First-principles data

With SevenNet-l3i5 (machine-learned potential), we obtain for rhombohedral ordered Sn<sub>0.25</sub>Si<sub>0.25</sub>Ge<sub>0.5</sub> (R3m, rhombohedral) an atomic volume of 25.3 A^3/atom.

With PBE+U, we obtain for orthorhombic CrGa<sub>2</sub>O<sub>5</sub> (Cmcm, orthorhombic) an atomic volume of 11.3 A^3/atom.

Experiment gives unstrained PbTe (Fm-3m) a volume of 33.73 Å³/atom (diffraction). With PBEsol, we obtain for B1 PbTe (ε_[001] = +1.2%, uniaxial) an atomic volume of 33.7 A^3/atom.

With rVV10, we obtain for orthorhombic AlBN<sub>2</sub> (Amm2, orthorhombic) an atomic volume of 11.5 A^3/atom.

Calculations on monoclinic SnCuBi<sub>2</sub> (C2/m, monoclinic) (at 0.5 GPa) with PBEsol yield an atomic volume of 24.8 A^3/atom.

With rev-vdW-DF2, we obtain for CdSn5Se6 (Cmm2) an atomic volume of 27.5 A^3/atom.

With PBEsol, we obtain for trigonal Si<sub>3</sub>CSn<sub>2</sub> (P3m1, trigonal) (+4.5% biaxial strain parallel to (0001)) an atomic volume of 22.2 A^3/atom.

Experimentally, unstrained InF3 (R-3c) has a volume of 15.19 Å³/atom (diffraction). With r²SCAN, we obtain for cubic InF<sub>3</sub> (Pm-3m, cubic) (-3.6% biaxial strain parallel to (001)) an atomic volume of 16.7 A^3/atom.

With GFN1-xTB (tight binding), we obtain for trigonal Mo<sub>2</sub>W<sub>2</sub>S<sub>3</sub>Se<sub>5</sub> (P3m1, trigonal) (+1.5% biaxial strain parallel to (0001)) an atomic volume of 18.9 A^3/atom.

As measured, unstrained PbAg2P2O7 (P-1) has a volume of 14.17 Å³/atom (diffraction). With SevenNet-l3i5 (machine-learned potential), we obtain for triclinic PbAg<sub>2</sub>P<sub>2</sub>O<sub>7</sub> (P-1, triclinic) (ε_[100] = -2%, uniaxial) an atomic volume of 14.8 A^3/atom.

In the lab, WSi2 (I4/mmm) shows a volume of 13.48 Å³/atom (diffraction). With PET-OMAD-S (machine-learned potential), we obtain for tetragonal WSi2 (I4/mmm) an atomic volume of 13.4 A^3/atom.

Calculations on rhombohedral Si<sub>3</sub>C (R3m, rhombohedral) with r²SCAN yield an atomic volume of 14.7 A^3/atom.

Calculations on rhombohedral Ba<sub>2</sub>C (R-3m, rhombohedral) with LDA yield an atomic volume of 31.6 A^3/atom.

With revPBE, we obtain for cubic Sn<sub>2</sub>Ag (Fm-3m, cubic) an atomic volume of 27.0 A^3/atom.

Calculations on ordered In0.5Ga0.25Al0.25N (P3m1) ((0001) plane strained biaxially by -0.5%) with PET-MAD-S 1.6 (machine-learned potential) yield an atomic volume of 13.1 A^3/atom.

With PBE, we obtain for Hf2TaNbC4 (C2/m) (-0.5% biaxial strain in the (001) plane) an atomic volume of 11.7 A^3/atom.